Computed values

* AlPd2Pt (space group #140): EAM (force field) (remark: doubtful) volume 14.9 Å³ per atom
* wurtzite magnesium telluride, (0001) in-plane biaxial strain of +0.75%: DFT-HSE06 volume 34.0 Å³ per atom; vs experimental value: unstrained MgTe (P63mc): volume 33.00 Å³/atom (diffraction)
* RhGe2 (space group I4/mcm): DFT-r2SCAN volume 15.7 Å³ per atom
* AuNaTe (space group #216): DFT (LDA) volume 23.5 Å³ per atom; vs experimental value: AuNaTe (P63/mmc): volume 25.54 Å³/atom (diffraction)
* Ca2Nb2O7 (space group Cmc21): DFT-HSE06 volume 13.0 Å³ per atom; vs experimental value: Ca2Nb2O7 (Pna21): volume 12.72 Å³/atom (diffraction)
* PbAgO2 (space group P4/mmm): DFT-HSE06 volume 15.3 Å³ per atom
* PtGdInGe2 (space group #119): DFT-PBEsol volume 19.8 Å³ per atom
* SnCu3 (space group #194): r2SCAN+rVV10 volume 13.9 Å³ per atom; vs experimental value: SnCu3 (Cmcm): volume 14.29 Å³/atom (293 K, diffraction)
* Li2InAlSe4 (space group I-4): vdW-DF3-opt2 volume 24.6 Å³ per atom
* TiZrSe2Te2 (space group #156), uniaxial strain ε = +1% along [11-20]: r2SCAN+D3(BJ) volume 26.6 Å³ per atom
* tantalum monophosphide (space group #109), (001) in-plane biaxial strain of +1.6%: DFT (LDA) volume 15.5 Å³ per atom
* AlWO4 (space group #14): DFT-HSE06 volume 10.1 Å³ per atom; vs experimental value: AlWO4 (C2/m): volume 9.78 Å³/atom (diffraction)
* Sc4MgC2S (space group #187): DFT-PBEsol volume 17.1 Å³ per atom
* PtY2P (space group #38): DFT (LDA) volume 20.5 Å³ per atom
* AlIn3N4 (space group #215), (001) in-plane biaxial strain of +2%: GFN1-xTB (tight binding) volume 16.3 Å³ per atom
* Sn2Cs2O3 (space group #166): DFT-HSE06 volume 26.6 Å³ per atom; vs experimental value: Sn2Cs2O3 (Pnma): volume 26.63 Å³/atom (diffraction)
* PtCr3Hf2 (space group #166): DFT-PBEsol volume 14.9 Å³ per atom
* SrGeO2 (space group #59): r2SCAN+rVV10 volume 19.0 Å³ per atom
* Rh2CoAl4 (space group R-3m): DFT-HSE06 volume 14.0 Å³ per atom
* Ca2CdBr6 (space group C2/m): SevenNet-l3i5+D3(BJ) (machine-learned potential) volume 31.0 Å³ per atom
* CaCuSiGe2 (space group I4mm): DFT-PBEsol volume 17.9 Å³ per atom
* In4NiRh2 (space group #139): DFT-r2SCAN volume 18.1 Å³ per atom
* Mg2GeO4 (space group Imma): PET-OMAD-S (machine-learned potential) volume 10.4 Å³ per atom; vs experimental value: Mg2GeO4 (Fd-3m): volume 10.01 Å³/atom (diffraction)
* LaGaSe2 (space group P21), at 1 GPa: DFT-PBEsol volume 23.6 Å³ per atom